Calculations on anatase (TiO2) (ε_biax = -1.5% in the (100) plane) with PET-OMAD-S (machine-learned potential) yield an elastic strain energy of 5.297 meV/atom and an average in-plane stress (tensile positive) of -5.171 GPa.

With PBEsol, we obtain for SbTaS4 in P3m1, trigonal a N(E) within ~0.2 eV of E_F of 0.533 states/eV per atom.

With SevenNet-l3i5 (machine-learned potential), we obtain for ordered SnS0.8Se0.2 in C2/m, monoclinic a cell volume per atom of 25.5 Å³/atom.

With GW (G₀W₀@PBE), we obtain for Ga3AlP3As in Cm a computed lowest direct band-gap energy E_dir of 2.407 eV.

Calculations on MnFe in Pm-3m, cubic with revTPSS yield a magnetization M of 1.56 μ_B/atom.

Calculations on ordered Sn0.375Ge0.0625Si0.5625 in R3m, rhombohedral with GFN1-xTB (tight binding) yield a lowest zone-centre optic mode frequency (negative when imaginary) of 17.87 cm^-1.

Calculations on ScCu2GaO4 in P-3m1, trigonal (ε_biax = -3% in the (0001) plane) with PBEsol+U (remark: doubtful) yield a hole effective mass m_h* harmonically averaged over directions of 1.458 m0.

With PBEsol, we obtain for Mg2ZnO3 in Immm (-2.4% biaxial strain in the (010) plane, other dimensions held) a static relative permittivity of 11.8.

With PBE, we obtain for Al2CoNi in P4/mmm a cell volume per atom of 11.9 Å³/atom.

Calculations on FeCrSi2 in P21 (+1.5% uniaxial strain along [100]) with PBEsol yield a cell length a of 4.561 Å, a b of 4.439 Å, a c-axis lattice parameter of 4.475 Å, a theoretical density of 6.014 g/cm3, a ⟨d_NN⟩ of 2.278 Å and a shortest Si–X distance (X in the first shell) of 2.236 Å.

Measurements on unstrained InP (zinc blende (B3), F-43m) find a highest zone-centre phonon of 306.9 cm⁻¹ (confocal micro-Raman). Calculations on InP in P63mc (on the lattice of InAs) with r2SCAN (remark: without LO-TO splitting) yield a top zone-centre optical mode of 290 cm^-1.

Calculations on In3NP2 in P3m1, trigonal with PBEsol yield a bulk elastic modulus of 77 GPa.

Calculations on TiVO4 in I-4m2 (+2.4% uniaxial strain along [001]) with PBE yield a cell length a of 3.740 Å, a c-axis lattice parameter of 9.796 Å, a theoretical density of 3.945 g/cm3, a ⟨d_NN⟩ of 1.923 Å, a shortest O–X distance (X in the first shell) of 1.915 Å and a longest O bond length in the first coordination shell of 2.039 Å.

As measured, unstrained AlAs (F-43m) has a band gap of 2.2 eV (0 K). With PBE+D3(BJ), we obtain for zincblende AlAs in F-43m, cubic (+2.4% strain applied along the [001] axis) a computed band-gap energy of 1.55 eV.

Calculations on GaAlAsP in Pmm2 (at 1.5 GPa) with PBEsol yield a lowest zone-centre optic mode frequency (negative when imaginary) of 90.50 cm^-1, a mean high-frequency relative permittivity of 10.26 and an orientationally averaged refractive index in the long-wavelength limit of 3.203.

Calculations on LaCeH6 in R-3m, rhombohedral with WC (remark: doubtful: it includes the strain energy of another functional's geometry) yield a ΔH_f of -0.56 eV per atom.